{"compound": "monoclinic RbHgSbSe3", "space_group": "P2_1/c, no. 14", "measured": "volume = 30.79 Å³/atom (diffraction)", "method": "r²SCAN", "cell volume per atom [Å^3/atom]": 32.4}
{"compound": "monoclinic Hg2ZnCd7S4Se6", "space_group": "Cm, no. 8", "method": "PBEsol", "cell volume per atom [Å^3/atom]": 26.4}
{"compound": "tetragonal Cu2Ag4ZnO8", "space_group": "I4/mmm, no. 139", "method": "MACE-MPA-0 (machine-learned potential)", "cell volume per atom [Å^3/atom]": 14.9}
{"compound": "tetragonal Mg2AgInSe4", "space_group": "I-42m, no. 121", "method": "optB88-vdW", "cell volume per atom [Å^3/atom]": 27.9}
{"compound": "monoclinic Pt5Ge2", "space_group": "C2/c, no. 15", "method": "r²SCAN", "cell volume per atom [Å^3/atom]": 16.2}
{"compound": "monoclinic Zn3CdHg6S2Te8", "space_group": "Cm, no. 8", "method": "PBEsol", "cell volume per atom [Å^3/atom]": 30.6}
{"compound": "SrPdGa2Si", "space_group": "C2", "method": "PBEsol", "cell volume per atom [Å^3/atom]": 18.9}
{"compound": "hexagonal dihafnium sulfide", "space_group": "P6_3/mmc, no. 194", "method": "r²SCAN", "cell volume per atom [Å^3/atom]": 19.4}
{"compound": "HfFeRhAl", "space_group": "F-43m", "method": "SevenNet-l3i5 (machine-learned potential)", "cell volume per atom [Å^3/atom]": 14.6}
{"compound": "cubic TaPtSi", "space_group": "F-43m, no. 216", "method": "mBEEF", "cell volume per atom [Å^3/atom]": 17.2}
{"compound": "orthorhombic Pb2CdSe3", "space_group": "Immm, no. 71", "method": "PET-MAD-S 1.6 (machine-learned potential)", "cell volume per atom [Å^3/atom]": 27.3}
{"compound": "trirutile-type nickel tantalate", "measured": "volume = 11.33 Å³/atom (diffraction)", "method": "HSE06", "cell volume per atom [Å^3/atom]": 11.3}
{"compound": "trigonal RbLiGeF6", "space_group": "P312, no. 149", "method": "HSE06", "cell volume per atom [Å^3/atom]": 15.8}
{"compound": "orthorhombic ZrUS2Se2", "space_group": "Pmn2_1, no. 31", "method": "PBEsol", "cell volume per atom [Å^3/atom]": 19.5}
{"compound": "Mg3Zr4", "space_group": "P63/m", "method": "PET-OMAD-S (machine-learned potential)", "cell volume per atom [Å^3/atom]": 21.9}
{"compound": "La2Pt6Ga", "space_group": "C2/m", "method": "r²SCAN", "cell volume per atom [Å^3/atom]": 19.2}
{"compound": "triclinic PdPtSn2S8", "space_group": "P-1, no. 2", "method": "HSE06+D3(BJ)", "cell volume per atom [Å^3/atom]": 19.5}
{"compound": "RbKNaReO4", "space_group": "I-4", "method": "SCAN+rVV10", "cell volume per atom [Å^3/atom]": 17.4}
{"compound": "cubic BeCd3Se4", "space_group": "P-43m, no. 215", "method": "LAK", "cell volume per atom [Å^3/atom]": 26.7}
{"compound": "tetragonal Sr2AlO4", "space_group": "I4/mmm, no. 139", "method": "SevenNet-l3i5 (machine-learned potential)", "cell volume per atom [Å^3/atom]": 13.2}
{"compound": "tetragonal Sc4FeRuPd2", "space_group": "P4/mmm, no. 123", "method": "r²SCAN", "cell volume per atom [Å^3/atom]": 16.7}
{"compound": "orthorhombic Ga3Al2B3P8", "space_group": "P222, no. 16", "method": "r²SCAN", "cell volume per atom [Å^3/atom]": 16.8}
{"compound": "monoclinic PbSnSeTe", "space_group": "P2/m, no. 10", "method": "r²SCAN", "cell volume per atom [Å^3/atom]": 31.1}
{"compound": "rhombohedral CsAcS2", "space_group": "R3m, no. 160", "method": "r2SCAN+rVV10", "cell volume per atom [Å^3/atom]": 34.6}
{"compound": "triclinic Si4SeS3", "space_group": "P1, no. 1", "method": "r2SCAN+rVV10", "cell volume per atom [Å^3/atom]": 22.7}
{"compound": "tetragonal Ti2Ag3", "space_group": "I4/mmm, no. 139", "method": "r²SCAN", "cell volume per atom [Å^3/atom]": 17.2}
{"compound": "orthorhombic bismuth vanadate", "space_group": "Pbcn, no. 60", "measured": "volume = 13.46 Å³/atom (diffraction)", "method": "HSE06", "cell volume per atom [Å^3/atom]": 13.4}
{"compound": "Fe2Pt4Pd3", "space_group": "C2/m", "method": "EAM (force field)", "cell volume per atom [Å^3/atom]": 13.9}
{"compound": "BeCdSnPbAs4", "space_group": "C2", "method": "PBEsol", "cell volume per atom [Å^3/atom]": 25.5}
{"compound": "Au2Sn", "space_group": "I4/mmm", "method": "PBEsol", "cell volume per atom [Å^3/atom]": 19.4}
{"compound": "monoclinic Sc3SbTe2", "space_group": "C2/c, no. 15", "method": "PBEsol", "cell volume per atom [Å^3/atom]": 24.5}
{"compound": "monoclinic Ge3Si3N8", "space_group": "Cc, no. 9", "method": "r²SCAN", "cell volume per atom [Å^3/atom]": 11.4}